First-principles data

Within DFT (LDA), monoclinic Al$_{4}$N$_{2}$PSb (Pm) (+1% [001] uniaxial strain) is found to have an average volume per atom of 15.8 Å3/atom. Within DFT-r2SCAN, rhombohedral CdSSeZn (R3m) (-4.5% [0001] uniaxial strain) is found to have an avg. transverse strain ε$_{T}$ of 1.520 %. monoclinic O$_{4}$VZr (Pc) was studied in DFT-HSE06 (remark: without LO-TO splitting), where its maximum zone-center phonon frequency (no LO-TO splitting) equals 783 cm^-1. tetragonal LaO$_{4}$Ta (I4$_{1}$/a) (+3.6% (001) biaxial strain, out-of-plane dimension fixed) was studied in PET-OMat-S (machine-learned potential), where its E$_{strained}$ − E$_{unstrained}$ equals 30.10 meV/atom and its avg. in-plane stress (+ = tension) equals 8.286 GPa. Within DFT-r2SCAN, monoclinic In$_{2}$Sn$_{2}$Te$_{5}$ (Cm) (remark: without LO-TO splitting) is found to have a maximum zone-center phonon frequency (no LO-TO splitting) of 143 cm^-1. Ti2Rh (I4/mmm) (-3% uniaxial strain along [001], other dimensions held) was studied in DFT-HSE06 (remark: without LO-TO splitting), where its maximum zone-center phonon frequency (no LO-TO splitting) equals 394 cm^-1. Within r²SCAN+D3(BJ), Cu2VTe4 (P-42m) is found to have an average volume per atom of 27.4 Å3/atom. monoclinic HfO$_{5}$Sc$_{2}$ (C2/c) was studied in DFT-r2SCAN, where its average volume per atom equals 12.3 Å3/atom. Within PET-OMat-S (machine-learned potential), trigonal MgSe$_{4}$Te$_{2}$Zn$_{5}$ (P3m1) is found to have a shear modulus (VRH average) of 20.74 GPa, a Young's modulus E in the Hill approximation of 54.40 GPa, a C11 of 79.39 GPa, a C12 of 36.73 GPa, a C13 of 27.08 GPa and a C33 of 91.89 GPa. As measured, AgMnO2 (C2/m) has a band gap of 1.43 eV (powder, indirect optical transition). Within DFT-r2SCAN, monoclinic AgMnO$_{2}$ (P2/c) is found to have a computed energy band gap of 0.00 eV. Within EAM (force field), tetragonal AgCuPt (P4/nmm) (remark: doubtful: it relaxed to a cell whose proportions differ from the given one's by over 8%) is found to have a C44 of 59.22 GPa, a ν$_{VRH}$ of 0.352, a speed of sound (longitudinal, polycrystalline) of 3.777 km/s, a S-wave velocity of the polycrystalline material of 1.806 km/s and a Θ$_{D}$ (elastic) of 249.8 K. Within DFT-r2SCAN, rhombohedral AcSe$_{2}$Tl (R$\bar{3}$m) (remark: doubtful) is found to have a conduction-band effective mass of 0.88 m₀.